HSE06 predicts that Ba3Er4O9 [R32] (remark: 4f levels left out) has a calculated bandgap of 4.8 eV.

G0W0 with spin-orbit coupling predicts that α-PdCl<sub>2</sub> has a calculated bandgap of 2.5 eV.

HSE06 predicts that LiSi<sub>2</sub>BO<sub>6</sub> [#1] has a calculated smallest direct gap of 7.66 eV.

HSE06 predicts that CaAl<sub>2</sub>ThO<sub>6</sub> [#51] has a magnetic moment per atom of 0.0 μ_B/atom.

r2SCAN gives CuFe2VS4 [P-42m] an E<sub>f</sub> of -0.7 eV per atom.

HSE06 predicts that BiCl3 [Pnma] has a calculated bandgap of 4.3 eV.

HSE06 predicts that ilmenite AgSbO<sub>3</sub> has a calculated smallest direct gap of 1.83 eV. In the lab, AgSbO3 (Fd-3m) shows an optical gap of 2.3 eV (at room temperature, by spectroscopic ellipsometry, on a polished pressed pellet).

r2SCAN+U gives FeP<sub>2</sub>O<sub>6</sub> [#98] a magnetic moment per atom of 0.0 μ_B/atom.

r2SCAN+rVV10 gives Ra<sub>3</sub>Nb<sub>2</sub>O<sub>8</sub> [#166] a crystal density of 6.98 g cm⁻³, a decomposition energy (negative if stable) of 19 meV/atom and a cohesion energy of 6.32 eV per atom.

r2SCAN gives Lu<sub>4</sub>Cu<sub>3</sub>ZnO<sub>12</sub> [#6] a volume per atom of 12 Å³ per atom.

r2SCAN predicts that Li<sub>3</sub>Ge<sub>2</sub>Si<sub>4</sub>N<sub>9</sub> [#8] has a volume per atom of 10 Å³ per atom.

r2SCAN gives Ca<sub>3</sub>Mn<sub>2</sub>N<sub>2</sub>F<sub>4</sub> [#59] a magnetic moment per atom of 0.0 μ_B/atom.

r2SCAN+rVV10 gives Ba<sub>4</sub>CrSe<sub>5</sub> [#129] (remark: the magnetic order is undecided) a magnetic moment per atom of 0.4 μ_B/atom.

r2SCAN+rVV10 predicts that Li<sub>3</sub>LaI<sub>3</sub>Br<sub>3</sub> [#1] has a crystal density of 4.15 g cm⁻³ and a cohesion energy of 3.47 eV per atom.

r2SCAN gives CuCdPS<sub>4</sub> [#33] a calculated bandgap of 1.9 eV.

r2SCAN+U gives SrTiF<sub>4</sub> [#141] a crystal density of 4.27 g cm⁻³ and a decomposition energy (negative if stable) of 51 meV/atom.

r2SCAN gives B<sub>2</sub>As [#12] a magnetic moment per atom of 0.0 μ_B/atom.

r2SCAN gives AgAsF6 [R-3m] an E<sub>f</sub> of -2.1 eV per atom.

PBE gives Ti<sub>4</sub>Nb<sub>3</sub>Ga [#166] a magnetic moment per atom of 0.0 μ_B/atom.

r2SCAN+rVV10 predicts that GeNBr [P21] has a volume per atom of 23 Å³ per atom.

r2SCAN predicts that the (211) surface of Ta4CoAs [I422] (no spin) has an E<sub>surf</sub> of 2.6 J/m^2.

PBE gives YNi<sub>2</sub>Ge<sub>2</sub> [#139] an E<sub>f</sub> of -0.7 eV per atom.

r2SCAN predicts that cubic Laves phase TmAl<sub>2</sub> has a volume per atom of 19 Å³ per atom.

PBE gives VF<sub>2</sub> [#205] a calculated bandgap of 1.6 eV.

r2SCAN gives ZrTeI [#2] a magnetic moment per atom of 0.0 μ_B/atom.

PBE predicts that antifluorite Na<sub>2</sub>O has a volume per atom of 15 Å³ per atom. Experimentally, it has a volume of 14.25 Å³/atom (diffraction).

r2SCAN+rVV10 gives Li<sub>3</sub>Mn<sub>2</sub>BeP<sub>3</sub> [#8] an E<sub>f</sub> of -0.7 eV per atom.

HSE06 predicts that NaBeAs [#129] has a volume per atom of 17 Å³ per atom. As measured, NaBeAs (P63/mmc) has a volume of 18.85 Å³/atom (diffraction).

PBEsol predicts that beta′-TaRu has a crystal density of 15.12 g cm⁻³ and an electronic density of states at the Fermi level N(E<sub>F</sub>) of 0.98 per eV per atom. When it is measured, the density is 14.83 g/cm³ (L1_0).

r2SCAN gives TaW<sub>3</sub>O<sub>8</sub> [#156] a volume per atom of 11 Å³ per atom.

PBE predicts that LaCo<sub>4</sub>Mn<sub>3</sub>O<sub>12</sub> [#204] has a calculated smallest direct gap of 0.24 eV.

PBE gives CeTi<sub>2</sub>N<sub>4</sub> [#63] a shear modulus μ of 118 GPa and a Young's modulus (Y) of 295 GPa.